DFT results

With DFT-PBE, we obtain for HgZn3S4 (space group P3m1) (+0.75% biaxial strain in the (0001) plane) a theoretical direct band gap of 0.814 eV.
With DFT (LDA), we obtain for Al1 As2 Ga3 P2 (space group Pm) ((001) biaxial strain, ε = +0.8%) a theoretical direct band gap of 1.235 eV.
With DFT-PBEsol, we obtain for InScN2 (space group P3m1) (+1% biaxial strain in the (0001) plane) a theoretical direct band gap of 1.418 eV.
With DFT-PBEsol, we obtain for In6WO12 (space group R-3) (+0.5% uniaxial strain along [1-100]) a theoretical direct band gap of 2.135 eV.
With PBE+SOC, we obtain for S4 Se2 Sn3 (space group P3̄m1) a theoretical direct band gap of 1.019 eV.
Calculations on S3 Se1 Zn4 (space group P3m1) ((0001) biaxial strain, ε = +2%) with PBE0@PBE yield a theoretical direct band gap of 3.174 eV.
With HSE03, we obtain for Mn1 P1 S3 (space group C2/m) ((001) biaxial strain, ε = +1%) a theoretical direct band gap of 2.622 eV and a maximum site-projected spin moment of 4.462 μB. As measured, unstrained Mn1 P1 S3 (C2/m) has a band gap of 3.0 eV and an ordered moment of 4.43 μB (for Mn, by neutron diffraction).
Calculations on Mo1 Se1 Te1 (space group R3m) with PBE+D3(BJ) yield a theoretical direct band gap of 1.368 eV.
With DFT-PBE, we obtain for ScAl₂N₃ (scandium aluminum nitride) (space group P6₃mc) a theoretical direct band gap of 3.224 eV.
With HSE06+D3(BJ), we obtain for Ge1 N4 Sn2 (space group Pm) (pressure: 4 GPa) a theoretical direct band gap of 1.856 eV.
With GW (G0W0 from PBE), we obtain for InSc₂AlN₄ (indium scandium aluminum nitride) (space group P4̄m2) (uniaxial strain ∥ [100]: -2.25%) a theoretical direct band gap of 2.442 eV.
With DFT-PBEsol, we obtain for F3 N3 Sc4 (space group C2) (uniaxial strain ∥ [100]: -2%) a theoretical direct band gap of 2.277 eV.
Calculations on hexagonal LaCl₃ with PBE0 yield a theoretical direct band gap of 6.486 eV. Measurements on it find an optical gap of 6.53 eV (10 K, luminescence excitation spectrum).
With DFT-PBEsol, we obtain for C5 Si3 Ti2 (space group R3m) (uniaxial strain ∥ [11̄00]: +1.6%) a theoretical direct band gap of 1.029 eV.
With PBE0@PBE, we obtain for SnGeN2 (space group Ima2) a theoretical direct band gap of 2.770 eV.
With DFT-PBEsol, we obtain for Al1 As1 Bi1 Ga1 (space group I2₁2₁2₁) (in the GaAlAsSb lattice) a theoretical direct band gap of 0.177 eV.